DFT results

## ordered In0.75Ga0.25Se (space group #97), +1.2% equibiaxial strain in (110)
DFT-PBEsol results
average volume per atom: 25.8 A^3/atom

## Mo2PS2 (space group #166), external pressure of 1.5 GPa
PBE+D3(BJ) results
average volume per atom: 15.4 A^3/atom

## copper thiochromite (space group #227)
DFT-PBE results
average volume per atom: 17.0 A^3/atom
experimental value: volume 16.91 Å³/atom (diffraction)

## ruthenium nickel germanide (RuNi2Ge6) (space group #164)
DFT-PBE results
average volume per atom: 16.4 A^3/atom

## B2 RuTi, +3.6% equibiaxial strain in (111)
DFT-PBE results
average volume per atom: 15.2 A^3/atom
experimental value: unstrained RuTi (Pm-3m): volume 14.42 Å³/atom (diffraction)

## magnesium metal (space group #139)
PET-OMAD-S (machine-learned potential) results
average volume per atom: 22.4 A^3/atom
experimental value: Mg (P63/mmc): volume 23.24 Å³/atom (diffraction)

## PtCo3GeSi3 (space group #146)
SevenNet-l3i5 (machine-learned potential) results
average volume per atom: 12.2 A^3/atom

## ordered Rb0.5Li0.5H (space group #123)
PBE+SOC results
average volume per atom: 20.3 A^3/atom

## MoOs2Al intermetallic (space group #225)
r2SCAN+rVV10 results
average volume per atom: 14.3 A^3/atom

## Ni3PdGe2Si2 (space group #6), -1% uniaxial deformation along [100]
PET-OMat-S (machine-learned potential) results
average volume per atom: 13.7 A^3/atom

## NbW3S7Se (space group #156)
PBE+D3(BJ) results
average volume per atom: 17.9 A^3/atom

## GaAl2BAs4 (space group Cm), at 3 GPa
PET-MAD-S 1.6 (machine-learned potential) results
average volume per atom: 19.9 A^3/atom